hexagonal MnTiAs (space group P-62m), parallel spin configuration / GGA-PBEsol / magnetization M: 0.13 μ_B/atom
Fe2CoGe (space group F-43m), -1% biaxial strain in the (110) plane / MS-B86bl / magnetization M: 1.26 μ_B/atom [experiment: unstrained Fe2CoGe (F-43m): saturation moment per atom 1.35 μB (polycrystal, 5 K, SQUID magnetometry at 5 T)]
monoclinic CrZr2Hf3N6 (space group P2/m), uniaxial strain ∥ [100]: -1% / GGA-PBEsol / magnetization M: 0.00 μ_B/atom
TiCo4Pt (space group F-43m) / OFR2 (remark: doubtful) / magnetization M: 0.93 μ_B/atom